DFT results

Within DFT (LDA), TaW6(001) surface [No. 139] (11.1 Å film) is found to have a WF of 3.75 eV.
Within DFT (r2SCAN), the point defect Ge_Si⁰ (site 3 of 6) in GeSi6Sn5 [No. 8] (36-atom cell, from the pure elements) is found to have a formation energy of -0.18 eV.
Within hybrid DFT (HSE06), a (11-20) film of CMo2Ta (about 8 Å thick (on the ordered crystal's own axes), with Cr for the outermost Mo) is found to have a density of states N(E) averaged over approximately EF ± 0.2 eV of 0.402 states/eV per atom, a spin polarisation in the vicinity of the Fermi level of -6.44 % and a maximum site-projected spin moment of 2.732 Bohr magnetons.
HgMgS2(010) surface [No. 8] (4.1 Å film) was studied in DFT (r2SCAN), where its E_vac − E_CBM equals 3.83 eV.
C5Ge2Si7 [No. 44] was studied in hybrid DFT (HSE06), where its density of states N(E) averaged over approximately EF ± 0.4 eV equals 0.104 states/eV per atom.
Within DFT (LDA), CaCd3O4 [P4/mmm] (remark: doubtful: the average over energy may be far from the value at the Fermi level itself, and can even change the other way) is found to have a density of states N(E) averaged over approximately EF ± 0.4 eV of 0.170 states/eV per atom.
Within hybrid DFT (HSE06), the (100) surface of RhCuSe4 [P2/m] (19.2 Å film) is found to have a computed E_gap of 0.00 eV.
S8SnVW2 [No. 44] was studied in HSEsol, where its net magnetic moment μ equals 0.09 Bohr magnetons per atom.
Within DFT (PBEsol), P2Ru3 [No. 164] is found to have a density of states N(E) averaged over approximately EF ± 0.4 eV of 0.585 states/eV per atom.
Within DFT (LDA), the (100) surface of CaMgPd [Pnma] (14.5 Å film) is found to have a density of states N(E) averaged over approximately EF ± 0.2 eV of 0.412 states/eV per atom.
AgIn8 [No. 139] was studied in DFT (PBEsol), where its mean atomic volume equals 24.2 Å³ per atom.
Mn2Se4Ti [No. 8] was studied in DFT (PBEsol), where its mean atomic volume equals 17.9 Å³ per atom.
Within r2SCAN+SOC, the point defect V_Pd⁰ (13-fold site) in Hf3Pd2Ti [No. 99] (24-atom cell, from the pure elements) (remark: doubtful: it includes the strain energy of another functional's geometry) is found to have a formation energy of 2.61 eV.
Within DFT (PBEsol), CoPtCu5 [Cm] is found to have a lattice parameter along the a axis of 4.471 Å, a length of lattice vector b of 2.586 Å, a unit-cell parameter c of 14.56 Å, a density of 11.34 g cm⁻³, a mean nearest-neighbor separation of 2.511 Å and a Co–neighbour distance averaged over the 12 closest atoms of 2.540 Å.
Within DFT (r2SCAN), the point defect v_O⁰ (next to 1 Ca and 5 Mg) in CaMg6O8V [No. 123] (32-atom cell, from the pure elements) is found to have a formation energy of 7.19 eV.
Within DFT (LDA), the point defect As_Te (next to 3 Bi and 3 Ge) in hexagonal Bi2Ge2Te5 (1 in 20) (remark: doubtful: it includes the strain energy of another functional's geometry) is found to have an energy of substitution of 0.64 eV.
Within hybrid DFT (HSE06), a neutral Ba vacancy (next to 8 Au and 4 Si) in Ba2Au3Si [Pmm2] (24-atom cell, from the pure elements) (remark: doubtful: it includes the strain energy of another functional's geometry) is found to have a formation energy of 3.18 eV.
The point defect La_Nb (12-fold site) in Nb5Te4 [No. 87] (1 in 15) was studied in DFT (r2SCAN), where its energy of substitution equals 1.57 eV.
Experimentally, In2S3 (I41/amd) has a band gap of 2.12 eV (powder, optical characterisation). Within HISS, In2S3 (diindium trisulfide) [No. 1] is found to have a computed largest spacing between adjacent energy levels near the Fermi level of 2.164 eV and a computed occupied-unoccupied gap of 2.164 eV.
Co5Si(110) surface [No. 123] (5.4 Å film) was studied in DFT (PBEsol), where its WF equals 4.87 eV.
Within hybrid DFT (HSE06), AlAs2In3N2(010) surface [No. 8] (9.1 Å film) is found to have a computed E_gap of 0.47 eV.
The (110) surface of VCo4Al5 [P4/mmm] (4.0 Å film) was studied in SevenNet-0 (machine-learned potential), where its specific surface energy equals 2.24 J/m2.
Ag8Hf [No. 139] was studied in DFT (LDA), where its density of states N(E) averaged over approximately EF ± 0.4 eV equals 0.537 states/eV per atom.
Co2NiTi3 [No. 15] was studied in DFT (r2SCAN), where its density equals 6.696 g cm⁻³, its mean nearest-neighbor separation equals 2.446 Å, its lattice parameter along the a axis equals 4.942 Å, its length of lattice vector b equals 13.56 Å, its unit-cell parameter c equals 4.949 Å and its conventional unit cell angle β equals 106.7 °.